Simulation summary

Crystal	Functional	Bulk modulus B_0 [GPa]	experiment
Ti3GeC2 MAX phase	HSE06 hybrid DFT	195	bulk modulus 197 GPa (powder, diamond-anvil X-ray diffraction)